Simulation summary

Q: What does HSE06 hybrid DFT give for Mg3CdN2O (space group P4/mmm)?
A: The heat of formation is -0.95 eV atom⁻¹.

Q: What does SG4 give for MgTiN2 (space group Pnma)?
A: The electron effective mass m* is 0.68 m0.

Task: estimate the HSE06+D3 result for C6H4ClNO2 (space group P-1).
Answer: electron effective mass m* 1.55 m0

Q: What does DSH give for LiAlSe2 (space group Pmm2)?
A: The theoretical band-gap energy is 3.93 eV.
In the lab, LiAlSe2 (Pna21) shows a band gap of 3.6 eV (powder, optical band gap).

Task: estimate the DFT (PBEsol) result for CrNi6As (space group P4/mmm).
Answer: heat of formation -0.11 eV atom⁻¹

Task: estimate the vdW-DF2 result for PdSe6Br2 (space group P-1).
Answer: cell volume per atom 30.7 Å^3/atom

Task: estimate the DFT-LDA result for epsilon-FeSi (12 GPa).
Answer: cell volume per atom 10.0 Å^3/atom

Q: What does HSE06 hybrid DFT give for Ba2SrIn3Si3H3 (space group R3)?
A: The photon energy at which the absorption coefficient reaches 10 μm⁻¹ is 1.680 eV, the R at 589 nm is 38.50 %, the real refractive index (589 nm) is 4.077, the extinction coefficient k at 589 nm is 0.861, the real refractive index (193 nm) is 0.907 and the extinction coefficient k at 193 nm is 1.990.

Q: What does r2SCAN meta-GGA give for Sr2LuBiO6 (space group C2/m) (remark: doubtful)?
A: The hole effective mass (harmonic mean over directions) is 1.280 m0.

Task: estimate the PET-OMat-S+D3(BJ) (machine-learned potential) result for In2GaAl2N5 (space group I-4m2).
Answer: cell volume per atom 12.6 Å^3/atom

Q: What does DFT-LDA give for C16H20Te2 (space group P-1) (remark: doubtful: it includes the strain energy of another functional's geometry)?
A: The heat of formation is -0.04 eV atom⁻¹.

Task: estimate the HSE06 hybrid DFT result for LiNbPtZn (space group F-43m).
Answer: theoretical minimum vertical band gap 1.325 eV, Voigt–Reuss–Hill shear modulus 81.76 GPa, Young's modulus (Voigt–Reuss–Hill average) 210.2 GPa, C11 219.7 GPa, C12 135.1 GPa and C44 126.9 GPa